Cs₂SrI₄ (#139)
functional: HSE06
calculated least direct gap: 4.86 eV

PaPt₃ (#194)
functional: PBEsol
product of λ and the phonons' mean square energy: 35 meV²
logarithmic mean energy of the phonons that couple: 10.2 meV

RbInSi₂S₆ (#1)
functional: r2SCAN+rVV10
density: 3.08 g/cm³
energy above competing phases: -26 meV/atom
cohesive energy: 4.13 eV/atom

Ba3N2H4 (R-3m)
functional: HSE06
calculated least direct gap: 2.66 eV

stibioclaudetite (SbAsO₃) (#14)
functional: HSE06+D3
volume: 16.0 Å³/atom
measured: volume 16.33 Å³/atom (diffraction)

NaAu (R-3m)
functional: PBEsol
magnetic moment: 0.00 μB/atom

half-Heusler ScNiBi
functional: r2SCAN+rVV10
magnetic moment: 0.00 μB/atom

ScNbNi3Pt3 (P63/mmc)
functional: r²SCAN
magnetic moment: 0.00 μB/atom